First-principles data

Task: estimate the r2SCAN meta-GGA result for monoclinic AlGaS2Se in Cc, no. 9.
Answer: elastic Debye temperature 298.9 K

Q: What does PET-OMAD-S+D3(BJ) (machine-learned potential) give for orthorhombic GaN4PZn2 in Pmn2_1, no. 31?
A: The elastic Debye temperature is 631.1 K.

Q: What does r2SCAN meta-GGA give for orthorhombic CuGa3La in Fmm2, no. 42?
A: The elastic Debye temperature is 329.0 K.
As measured, CuGa3La (I4mm) has a Debye temperature of 328 K (powder, calorimetric, heat capacity).

Task: estimate the MACE-MPA-0 (machine-learned potential) result for orthorhombic ordered Zr2ZnIn0.25Ga0.75 in Immm, no. 71.
Answer: elastic Debye temperature 311.7 K

Task: estimate the r2SCAN meta-GGA result for Y2ScIrGa3Sn2 in Amm2.
Answer: elastic Debye temperature 313.2 K

Q: What does EAM (force field) give for orthorhombic Ag2AlAu6 in Immm, no. 71?
A: The elastic Debye temperature is 183.2 K.

Task: estimate the DFT-LDA result for trigonal Al2InPSb2 in P3m1, no. 156.
Answer: elastic Debye temperature 284.1 K

Q: What does DFT (PBEsol) give for monoclinic CdO7V2Zn in C2, no. 5?
A: The elastic Debye temperature is 328.3 K.

Task: estimate the PET-OMAD-S (machine-learned potential) result for Cu10AlZn3Ga2 in Amm2.
Answer: elastic Debye temperature 356.2 K

Task: estimate the PET-OMat-S (machine-learned potential) result for monoclinic CrNbV2 in C2/m, no. 12.
Answer: elastic Debye temperature 298.9 K

Task: estimate the PET-MAD-S 1.6 (machine-learned potential) result for orthorhombic CaMgSe2 in Amm2, no. 38.
Answer: elastic Debye temperature 206.0 K

Q: What does DFT (PBEsol) give for orthorhombic Hf2OZr in Pnna, no. 52?
A: The elastic Debye temperature is 357.4 K.

Q: What does DFT (PBEsol) give for hexagonal Ag2AuPt in P-6m2, no. 187?
A: The elastic Debye temperature is 228.6 K.

Task: estimate the PET-OMAD-S (machine-learned potential) result for tetragonal AsBiLi2Mg2 in P-4m2, no. 115.
Answer: elastic Debye temperature 294.1 K

Q: What does SevenNet-0 (machine-learned potential) give for orthorhombic ordered In0.4Al0.6P0.4As0.6 in Imm2, no. 44?
A: The elastic Debye temperature is 292.2 K.

Task: estimate the DFT (PBEsol) result for rhombohedral CHf2Mg in R-3m, no. 166.
Answer: elastic Debye temperature 272.1 K

Q: What does HSE06 hybrid DFT give for Cd2MnNbO6 in C2 (remark: not the ground state)?
A: The elastic Debye temperature is 492.4 K.

Task: estimate the PET-MAD-S 1.6 (machine-learned potential) result for KIn2F7 in Cmmm.
Answer: elastic Debye temperature 355.8 K

Task: estimate the PET-MAD-S 1.6 (machine-learned potential) result for Sc8TeS3 in I4mm.
Answer: elastic Debye temperature 347.9 K

Task: estimate the DFT (PBEsol) result for Ta2WMo6 in C2/m.
Answer: elastic Debye temperature 404.5 K

Task: estimate the MACE-MPA-0 (machine-learned potential) result for orthorhombic CSSc4Te in Imma, no. 74.
Answer: elastic Debye temperature 324.4 K

Q: What does r2SCAN meta-GGA give for orthorhombic CoNiSbSn in Pmma, no. 51?
A: The elastic Debye temperature is 357.4 K.

Q: What does DFT (PBEsol) give for monoclinic ordered ZnSiAs1.5P0.5 in C2, no. 5?
A: The elastic Debye temperature is 391.1 K.

Q: What does HSE06 hybrid DFT give for Ba3Be3AsP2H3 in R3?
A: The elastic Debye temperature is 401.0 K.